Computed values

stannite-type Cu2ZnSiSe4 / HSE06 / lattice parameter along the a axis: 5.544 angstrom / cell length c: 11.19 angstrom / mass per unit volume: 5.181 g/cc / average nearest-neighbour interatomic distance: 2.355 angstrom / average nearest-neighbor distance around Cu (CN = 4): 2.422 angstrom; vs experiment: Cu2ZnSiSe4 (orthorhombic, Pmn21): density = 5.25 g/cm³ (calculated from lattice parameters)
Ti2NbAl3 (Cmmm) / PBEsol / calculated band gap Eg: 0.0 eV
calcium palladium bismuth oxide CaPdBi2O6 (R3) / PBEsol / me*: 0.93 m0
ordered Mg0.5Zn3.5SO3 (P3m1) / PBEsol / K0: 117 GPa
Re-Ni compound ReNi2 (Cmcm) / CHGNet 0.3.0 (machine-learned potential) / cell volume per atom: 12 A^3/atom
KNbO3 (Amm2) / DD-r2SCANH / calculated band gap Eg: 4.1 eV
Nb-Sn-Pb compound Nb10SnPb (C2/m) / WC / electronic DOS in a window of about ±0.4 eV centered on the Fermi energy: 0.852 states/eV per atom
Ti-Os-Co-Ga compound TiOsCoGa (F-43m) / LDA / cell volume per atom: 13 A^3/atom
rubidium gold selenide RbAuSe2 (P4/mbm) / r²SCAN / mass per unit volume: 6.089 g/cc / average nearest-neighbour interatomic distance: 2.769 angstrom / lattice parameter along the a axis: 8.033 angstrom / cell length c: 3.722 angstrom / average nearest-neighbor distance around Se (CN = 2): 2.493 angstrom
CsICl2 (P63/mmc) / r²SCAN / cell volume per atom: 53 A^3/atom; vs experiment: CsICl2 (R-3m): volume = 35.27 Å³/atom (diffraction)
titanium niobium nitride TiNb2N (P4/nmm) / PBEsol / K0: 205 GPa
Cu2ZnSnS4 (I-42m) / PET-OMAD-S (machine-learned potential) / cell volume per atom: 19 A^3/atom; vs experiment: Cu2ZnSnS4 (I-4): volume = 20.02 Å³/atom (293 K, diffraction)
Mg-Hf-Zr-In compound Mg3Hf2Zr4In3 (P-1) / PET-OMAD-S (machine-learned potential) / cell volume per atom: 21 A^3/atom
ordered Pd3AuZn1.5Cd0.5 (I4mm) / r²SCAN / lattice parameter along the a axis: 4.181 angstrom / cell length c: 20.86 angstrom / mass per unit volume: 12.21 g/cc / average nearest-neighbour interatomic distance: 2.663 angstrom
gold aluminum selenide AuAlSe2 (P42/m) / r²SCAN / hole effective mass (harmonic mean over directions): 0.714 m0 / Voigt–Reuss–Hill shear modulus: 7.35 GPa / Young's modulus (Voigt–Reuss–Hill average): 18.48 GPa / elastic constant C11: 16.44 GPa / elastic constant C12: 5.02 GPa
W-Mn-Ni-Al compound WMnNiAl (F-43m), sheared by +4.5% between the [001] and [110] axes / r2SCAN+SOC / electronic DOS in a window of about ±0.2 eV centered on the Fermi energy: 1.060 states/eV per atom / Fermi velocity averaged over the Fermi surface: 2.596 10⁵ m/s / E(ε) − E(0): 10.50 meV per atom / shear stress: 5.925 GPa